{"compound": "SiGe", "space_group": "P21/m", "method": "r2SCAN", "remark": "without LO-TO splitting", "maximum zone-center phonon frequency (no LO-TO splitting) [cm-1]": 493, "measured": "Si0.5Ge0.5 (diamond-type random alloy, Fd-3m): highest zone-centre phonon = 490 cm⁻¹ (film, 300 K, Raman scattering)"}
{"compound": "cubic CaO₃V", "space_group": "Pm-3m, No. 221", "method": "MACE-MPA-0 (machine-learned potential)", "remark": "without LO-TO splitting", "maximum zone-center phonon frequency (no LO-TO splitting) [cm-1]": 547}
{"compound": "BaSr2Hf3O9", "space_group": "P4/mmm", "method": "MACE-MPA-0 (machine-learned potential)", "remark": "without LO-TO splitting", "maximum zone-center phonon frequency (no LO-TO splitting) [cm-1]": 802}
{"compound": "GeSn", "space_group": "C2/m, No. 12", "method": "PBEsol", "remark": "without LO-TO splitting", "maximum zone-center phonon frequency (no LO-TO splitting) [cm-1]": 165}
{"compound": "trigonal Se", "space_group": "P3₂21, No. 154", "method": "PBE", "remark": "without LO-TO splitting", "maximum zone-center phonon frequency (no LO-TO splitting) [cm-1]": 230, "measured": "highest zone-centre phonon = 237 cm⁻¹ (trigonal, A1 Raman)"}
{"compound": "Al₄As₃B₄N₄P", "space_group": "P-6m2, No. 187", "system": "+4.5% isotropic strain within the (0001) plane", "method": "PBE+D3(BJ)", "remark": "without LO-TO splitting", "maximum zone-center phonon frequency (no LO-TO splitting) [cm-1]": 841}
{"compound": "NbW₂", "space_group": "I4/mmm, No. 139", "system": "-0.8% isotropic strain within the (001) plane", "method": "PET-MAD-S 1.6 (machine-learned potential)", "remark": "without LO-TO splitting", "maximum zone-center phonon frequency (no LO-TO splitting) [cm-1]": 230}
{"compound": "B₂NSb", "space_group": "P-6m2, No. 187", "method": "LDA", "remark": "without LO-TO splitting", "maximum zone-center phonon frequency (no LO-TO splitting) [cm-1]": 1074}
{"compound": "GeSnS4", "system": "sheet", "method": "PET-OMAD-S (machine-learned potential)", "remark": "without LO-TO splitting", "maximum zone-center phonon frequency (no LO-TO splitting) [cm-1]": 379}
{"compound": "In₃N₄Sc", "space_group": "Pm-3m, No. 221", "system": "+2.4% [111] uniaxial strain", "method": "LDA", "remark": "without LO-TO splitting", "maximum zone-center phonon frequency (no LO-TO splitting) [cm-1]": 492}
{"compound": "wurtzite CdTe", "space_group": "P6₃mc, No. 186", "system": "+1% isotropic strain within the (0001) plane", "method": "PBEsol", "remark": "without LO-TO splitting", "maximum zone-center phonon frequency (no LO-TO splitting) [cm-1]": 144, "measured": "unstrained CdTe (F-43m): highest zone-centre phonon = 141 cm⁻¹ (Raman scattering)"}
{"compound": "HfS₄Zr", "space_group": "P-3m1, No. 164", "method": "SevenNet-l3i5+D3(BJ) (machine-learned potential)", "remark": "without LO-TO splitting", "maximum zone-center phonon frequency (no LO-TO splitting) [cm-1]": 369}
{"compound": "Br₈SbTa", "space_group": "P2/m, No. 10", "method": "PBE+D3(BJ)", "remark": "without LO-TO splitting", "maximum zone-center phonon frequency (no LO-TO splitting) [cm-1]": 245}
{"compound": "CuPt-ordered As₂GaIn", "space_group": "R3m, No. 160", "system": "-1.5% isotropic strain within the (0001) plane", "method": "PET-OMAD-S (machine-learned potential)", "remark": "without LO-TO splitting", "maximum zone-center phonon frequency (no LO-TO splitting) [cm-1]": 244}
{"compound": "AsCaIn", "space_group": "P3m1, No. 156", "method": "PBE", "remark": "without LO-TO splitting", "maximum zone-center phonon frequency (no LO-TO splitting) [cm-1]": 182}
{"compound": "Si₅Sn", "space_group": "P-3m1, No. 164", "system": "with the lattice vectors of GeSi₅", "method": "GFN1-xTB (tight binding)", "remark": "without LO-TO splitting", "maximum zone-center phonon frequency (no LO-TO splitting) [cm-1]": 515}